Simulation summary

* C22H32Se4 in P-1, on the lattice of C22H32S4: SCAN+rVV10 (remark: doubtful) electron effective mass m* 3.71 m_0
* TlNaZn3O4 in Cm: MACE-MPA-0 (machine-learned potential) Hill shear modulus 26.75 GPa, Young's modulus (Voigt–Reuss–Hill average) 71.00 GPa, Poisson's ratio from the Hill-averaged bulk and shear moduli 0.327, polycrystalline longitudinal elastic wave velocity vl 4.119 km s⁻¹, isotropic aggregate VS 2.087 km s⁻¹, Debye characteristic temperature from elastic data 284.7 K
* monoclinic WO3 in P21/c, shear strain of +4.5% between the [010] and [001] directions: HSE06 calculated E_gap 2.9 eV; vs lab value: unstrained WO3 (P21/c): band gap 2.7 eV (indirect)
* Se in R-3m, at 2 GPa: BLYP+D3(BJ) V/N 25 Å³ per atom; vs lab value: Se (P21/c) at ambient pressure: volume 29.25 Å³/atom (150 K, diffraction)
* ordered Ta2.5Nb0.5S4 in Pm, at a pressure of 3 GPa: MACE-MPA-0 (machine-learned potential) V/N 19 Å³ per atom
* Ti2Mo8AlNi in P-1: r2SCAN V/N 15 Å³ per atom
* rock-salt ZnTe in Fm-3m: PBEsol incompressibility 65 GPa; vs lab value: ZnTe (zincblende, F-43m): bulk modulus 51 GPa
* PuO2 in I41/amd: HSE06 (remark: doubtful) calculated E_gap 2.4 eV; vs lab value: PuO2 (Fm-3m): optical gap 2.8 eV (give or take 0.1, from a fit that assumes a direct gap, at room temperature, by optical absorption, on an epitaxial film)
* Ir7RhNi2 in P3m1, uniaxially strained by +1.5% along [0001]: HSE06 V/N 13 Å³ per atom
* CdO in Fm-3m, uniaxially strained by -4.5% along [001]: WC+SOC density of states within about 0.2 eV of the Fermi energy 0.138 states/eV per atom
* WFe2Ni in P4/mmm: r2SCAN incompressibility 233 GPa
* Nb2Ni5Pd5 in Pmmm: PET-OMat-S (machine-learned potential) formation energy from the elements -0.2 eV atom⁻¹
* MgAg2SiSSe3 in Cm: PBEsol (remark: doubtful) harmonic average of the effective mass of holes over crystal directions 0.727 m_0
* Pb2GeCdTe4 in Cmmm: PET-OMat-S (machine-learned potential) formation energy from the elements -0.3 eV atom⁻¹
* LaTlSe2 in R-3m: PBEsol formation energy from the elements -1.4 eV atom⁻¹
* IrAuS4 in P2/m, (001) plane strained biaxially by +2.25%: TASK (remark: doubtful) harmonic average of the effective mass of holes over crystal directions 0.871 m_0